DFT results

## silver chromium disulfide (P-3m1), in the unit cell of NaCrS2
PBEsol+U results
highest spin moment of any atom: 2.962 Bohr magnetons
measured: unstrained AgCrS2 (R3m): ordered moment = 2.66 μB (for Cr, 1.5 K, neutron powder diffraction)

## lithium iridate (C2/m)
AM05 results
highest spin moment of any atom: 0.339 Bohr magnetons
measured: Li2IrO3 (Fddd): ordered moment = 0.47 μB (for Ir, for a moment that rotates on an ellipse, at 5.6 K, by neutron diffraction, on a powder)

## barium nickel fluoride (Cmc2_1), uniaxial ε_[100] = +1.5%, ε⊥ = 0
LAK results
highest spin moment of any atom: 1.785 Bohr magnetons
measured: unstrained BaNiF4 (Cmc21): ordered moment = 2 μB (for Ni, approximate, moments along b)

## LiCrMn3O8 (P-1)
DFT (PBE) results
highest spin moment of any atom: 2.900 Bohr magnetons

## CaMn3Ge4O12 (Im-3)
DFT (r2SCAN) results
highest spin moment of any atom: 4.550 Bohr magnetons

## W2Fe4O9 (P-3c1)
PBE+U results
highest spin moment of any atom: 4.230 Bohr magnetons

## calcite-type manganese carbonate, uniaxial ε_[11-20] = +1%, ε⊥ = 0
DFT (PBEsol) results
highest spin moment of any atom: 4.131 Bohr magnetons
E_strain: 0.523 meV atom⁻¹
axial stress under uniaxial loading (tensile positive): 1.990 GPa
measured: unstrained MnCO3 (calcite, R-3c): ordered moment = 5 μB (for Mn)

## chromium(II) oxide (P4_2/mmc)
SCAN results
highest spin moment of any atom: 3.352 Bohr magnetons

## titanium tribromide, two-dimensional structure, biaxially strained in plane by +0.75%
DFT (PBEsol) results
highest spin moment of any atom: 0.744 Bohr magnetons
E_strain: 0.254 meV atom⁻¹
mean normal membrane stress (tension positive): 0.263 N/m

## H4CuO2Cl2 (C2/m)
HSE03 results
remark: not the ground state
highest spin moment of any atom: 0.729 Bohr magnetons

## K2NiGaF7 (Imma)
DFT (r2SCAN) results
highest spin moment of any atom: 1.770 Bohr magnetons

## CoZnO3 (R-3), under uniaxial strain of -1% in the [0001] direction
PW91 results
highest spin moment of any atom: 0.658 Bohr magnetons

## CuIn2GeO6 (P-6m2), +1.5% biaxial strain in the (11-20) plane
PBEsol+D3(BJ) results
highest spin moment of any atom: 0.587 Bohr magnetons

## MnNiCl4 (Cmmm), +2.25% shear strain between [001] and [010]
DFT (PBE) results
highest spin moment of any atom: 4.170 Bohr magnetons
E_strain: 0.755 meV atom⁻¹
shear component of the stress tensor: 0.517 GPa

## GdCo12Si6 (R-3m)
PBE+U results
highest spin moment of any atom: 6.950 Bohr magnetons

## LaMn5Co2O12 (C2/m)
PBE+U results
highest spin moment of any atom: 4.010 Bohr magnetons

## BaV2Ta2O9 (Cmc2_1)
DFT (r2SCAN) results
highest spin moment of any atom: 1.900 Bohr magnetons

## VMoO5 (P4/n), +3.6% shear strain between [001] and [110]
DFT (r2SCAN) results
highest spin moment of any atom: 0.967 Bohr magnetons
E_strain: 1.544 meV atom⁻¹
shear component of the stress tensor: 1.056 GPa
measured: unstrained VMoO5 (P4/n): ordered moment = 0.41 μB (for V, 2 K, neutron powder diffraction)

## cobalt metastannate (R-3)
DFT (PBEsol) results
remark: not the ground state
highest spin moment of any atom: 2.481 Bohr magnetons

## Na4RuO4 (I4/m)
DFT (PBE) results
highest spin moment of any atom: 1.286 Bohr magnetons

## Cu2FeF4 (P4_122)
PBE+U results
highest spin moment of any atom: 3.780 Bohr magnetons

## V6Ag6Zn (R-3m)
DFT (PBE) results
highest spin moment of any atom: 2.450 Bohr magnetons

## Na2CeYSe4 (C2/m)
DFT (PBEsol) results
highest spin moment of any atom: 0.917 Bohr magnetons

## Sr3MgCoO6 (R-3c), collinear AFM, moments changing sign from one (0001) plane to the next
PBE+U results
highest spin moment of any atom: 3.307 Bohr magnetons

## Pb2FeSe2Te (P3m1)
hybrid DFT (HSE06) results
highest spin moment of any atom: 3.473 Bohr magnetons

## Nb7Co6B2C6 (P6/m)
DFT (PBE) results
highest spin moment of any atom: 0.340 Bohr magnetons

## EuSrO2 (Pm)
hybrid DFT (HSE06) results
highest spin moment of any atom: 6.768 Bohr magnetons

## NaKNiF4 (I4mm), under biaxial strain of +2.4% in the (001) plane, other dimensions fixed
LDA+U results
highest spin moment of any atom: 1.760 Bohr magnetons

## rutile-type nickel fluoride
revPBE results
highest spin moment of any atom: 1.650 Bohr magnetons
measured: ordered moment = 2 μB (rutile, for Ni)

## cubic perovskite barium ruthenate (Pm-3m)
HSEsol results
remark: doubtful
highest spin moment of any atom: 1.096 Bohr magnetons

## 2H-vanadium diselenide, in the unit cell of TaSe2
PBE+D3(BJ) results
highest spin moment of any atom: 0.958 Bohr magnetons

## Eu9W4Pd (P6_3/mmc)
PBE+U results
highest spin moment of any atom: 6.910 Bohr magnetons